DFT results

hexagonal Re2Hf (space group P63/mmc) by DFT-r2SCAN => resistivity times mean free path along worst axis 12.8 ×10⁻¹⁶ Ω m²
trigonal Hg3Na6F14 (space group P3) by DFT-r2SCAN => magnetic moment 0.09 μB/atom
rhombohedral NpSrAs2 (space group R-3m) by r²SCAN+rVV10 => states at Fermi level with spin-orbit coupling 0.59 per eV per atom
tetragonal ZnHf5 (space group P4/mmm) by DFT-r2SCAN => permittivity at 633 nm (ε1) -0.79, permittivity at 633 nm (ε2) 17
orthorhombic PaNa3S4 (space group Cmmm) by DFT-r2SCAN => elastic constant (C11) 55.1 GPa, elastic constant (C12) 22.1 GPa, elastic constant (C13) 24.3 GPa, elastic constant (C22) 70.7 GPa, elastic constant (C23) 17.9 GPa, elastic constant (C33) 95.7 GPa
Rb4IrO4 (space group C2/m) by DFT-r2SCAN => mean spins with what they induce (Ir) 3 μB
monoclinic Sn2TiCa2O8 (space group C2/m), 119Sn Mössbauer resonance by DFT-r2SCAN => isomer shift against CaSnO3 or SnO2 (Sn) 0.20 mm/s, quadrupole splitting (Sn) -0.57 mm/s, field gradient Vzz (Sn) 6.83 ×10²¹ V/m², field gradient's asymmetry (Sn) 0.04
LaNi4CuGa2 (space group R-3m) by DFT-r2SCAN => quadrupole coupling size (Cu) 2.28 MHz, highest NQR line (Cu) 1.14 MHz, field gradient Vzz (Ga) 5.50 ×10²¹ V/m², field gradient's asymmetry (Ga) 0.00, quadrupole coupling size (Ga) 22.8 MHz, highest NQR line (Ga) 11.4 MHz
monoclinic PbN3Cl (space group P21/m) by DFT-r2SCAN => electrons per atom (filled shells, Cl 3p) 5.5, band centre from the valence band top (filled shells, Cl 3p) -2.14 eV
monoclinic Y8Se3S4 (space group C2/m) by DFT-r2SCAN => volume 23.5 Å³/atom
tetragonal Fe5Ta4Hf (space group P4/mmm) by DFT-r2SCAN => elastic constant (C11) 331 GPa, elastic constant (C12) 130 GPa, elastic constant (C13) 128 GPa, elastic constant (C33) 327 GPa, elastic constant (C44) 77.0 GPa, elastic constant (C66) 76.0 GPa
monoclinic Rb2GeS3 (space group C2/m) by r²SCAN+rVV10 => volume 30.0 Å³/atom [observed: volume = 30.40 Å³/atom (296 K, diffraction)]